We ran PBE+SOC on cubic ZrN and found that its mean atomic volume is 12 Å³ per atom. As measured, it has a volume of 11.99 Å³/atom (diffraction).
When Pb2Nb2O7 (Fd-3m) (-1.6% biaxial strain in the (001) plane) is calculated with PET-OMAD-S (machine-learned potential), the mean atomic volume is 14 Å³ per atom.
When AuInSe2 (P3m1) is calculated with PBE, the mean atomic volume is 30 Å³ per atom.
When Si4GeSn3 (P2) is calculated with TPSS, the mean atomic volume is 26 Å³ per atom.
We ran PET-OMat-S (machine-learned potential) on CSi5 (P3m1) and found that its mean atomic volume is 17 Å³ per atom.
When Ca₂PI (R3̄m) (-1.2% uniaxial strain along [11-20]) is calculated with CHGNet 0.3.0 (machine-learned potential), the mean atomic volume is 30 Å³ per atom. In experiments on unstrained Ca2PI (R-3m), the volume is 29.75 Å³/atom (diffraction).
When trigonal K₃NaCr₂O₈ (at 1.5 GPa) is calculated with PBE, the mean atomic volume is 16 Å³ per atom. In the lab, K3NaCr2O8 (P-3m1) at ambient pressure shows a volume of 15.96 Å³/atom (diffraction).
We ran r2SCAN on wurtzite InP (P63mc) and found that its mean atomic volume is 26 Å³ per atom. Measurements on InP (F-43m) find a volume of 25.03 Å³/atom (diffraction).